PBEsol+SOC gives TiZrMg₂N₄ [P2/m] a calculated band gap of 0.50 eV.
MS-PBEl predicts that BiIn₂Sb [P2₁/m] ((100)-plane biaxial strain: +0.75%) (remark: doubtful) has a density of states within about 0.2 eV of the Fermi level of 0.328 states/eV per atom.
DFT (PBEsol) predicts that NiCo₂SiO₄ [Fmm2] (remark: doubtful: it relaxed to a cell whose proportions differ from the given one's by over 8%) has a volume of 10.3 Å³/atom.
GW (G0W0 from r²SCAN) predicts that C10H12Br2CuN4O2 [P-1] (at 2 GPa) has a calculated band gap of 3.05 eV.
r2SCAN meta-GGA gives Ni₂CoFeMn₂ [P3m1] (applied [112̄0]–[11̄00] shear of +1.5%) a mean distance to the nearest neighbour of 2.444 Å, a shortest distance from Co to its first shell of neighbours of 2.416 Å and a longest distance from Co to its first shell of neighbours of 2.928 Å.
DFT (PBEsol) predicts that Bi₂Ag₆SC₄O₁₆ [Fd3̄] (remark: without LO-TO splitting) has a highest zone-center phonon frequency of 1337 cm-1.
DFT (PBEsol) gives Al₅PtCo₂Cu₂ [C2/m] a volume of 12.5 Å³/atom.
DFT (PBEsol) gives Al₂NiIr₂MnHf₂ [P4̄m2] a bulk modulus of 208 GPa.
HSE03 gives Mn₄LaCaGe₄ [P4/mmm] a net magnetic moment of 1.65 μB/atom.
TASK gives PbRhZrLi [F4̄3m] a hole mass (harmonic mean over directions) of 0.487 m_e.
mBJ gives SnGeO2 [Pc] a median energy of the optical transitions of 5.074 eV.
DFT (PBEsol) predicts that Mo₃Ru₅ [P4/mmm] has a lowest optical phonon at the zone centre (negative if imaginary) of 53.57 cm⁻¹.
r2SCAN meta-GGA gives Ag2O3 [Fdd2] (-1% biaxial strain in the (100) plane) a volume of 12.3 Å³/atom. Experiment gives unstrained Ag2O3 (Fdd2) a volume of 12.36 Å³/atom (diffraction).
SCAN+rVV10 predicts that UAgSn [P63/mmc] has a volume of 21.4 Å³/atom.
r2SCAN meta-GGA predicts that AcLaBa₂O₄Br₂ [Amm2] has an onset of strong absorption (10 per μm) of 5.182 eV, a reflectance at 589 nm of 11.23 %, a refractive index at 589 nm of 2.008, an extinction coefficient at 589 nm of 0.000, a refractive index at 193 nm of 2.563 and an extinction coefficient at 193 nm of 0.910.
HSE06 hybrid DFT predicts that Al₆MnCa [P4/mmm] has a density of states within about 0.2 eV of the Fermi level of 0.292 states/eV per atom and a largest spin moment on one atom of 3.807 μB.
MACE-MPA-0 (machine-learned potential) predicts that Mn₅Si₂Al [I4/mmm] has a shear modulus (Hill average) of 74.39 GPa, a Young's modulus (Hill average) of 190.1 GPa, an elastic constant C11 of 268.1 GPa, an elastic constant C12 of 42.95 GPa, an elastic constant C13 of 114.5 GPa and an elastic constant C33 of 203.3 GPa.
r²SCAN+D3(BJ)+SOC predicts that PdNbSi [Pnma] has a density of states within about 0.4 eV of the Fermi level of 0.522 states/eV per atom.
DFT (PBEsol) gives MgPb₂Si₂O₇ [P4̄2₁m] a density of 5.915 g/cm³, a mean distance to the nearest neighbour of 1.776 Å, a lattice constant a of 8.053 Å, a lattice constant c of 5.254 Å and a mean distance from the Pb site to its 8 nearest neighbours of 2.722 Å.
GW (G0W0 from r²SCAN) gives AlSeCl₇ [P1] a calculated band gap of 5.57 eV.
r2SCAN meta-GGA predicts that Ge₆Si₅C₃ [Cm] (uniaxial strain ∥ [001]: +2%) has a density of states within about 0.4 eV of the Fermi level of 0.062 states/eV per atom, an energy relative to the unstrained cell of 3.438 meV/atom and a uniaxial stress, positive in tension of 3.392 GPa.
DFT (PBEsol) gives ordered In₀.₆Ga₀.₄As [C2] a volume of 25.9 Å³/atom.
r2SCAN meta-GGA gives bilayer nickelate Ni₂La₃O₆ a volume of 13.7 Å³/atom. In the lab, Ni2La3O6 (I4/mmm) shows a volume of 13.83 Å³/atom (298 K, diffraction).
DFT (PBEsol) predicts that TlGaTe2 [I4/mcm] has a density of 7.455 g/cm³, a mean distance to the nearest neighbour of 2.836 Å, a lattice constant a of 8.349 Å, a lattice constant c of 6.765 Å and a mean distance from the Tl site to its 10 nearest neighbours of 3.493 Å. As measured, it has a = 8.43, c = 6.858 Å (TlSe type, 298 K, X-ray powder diffraction).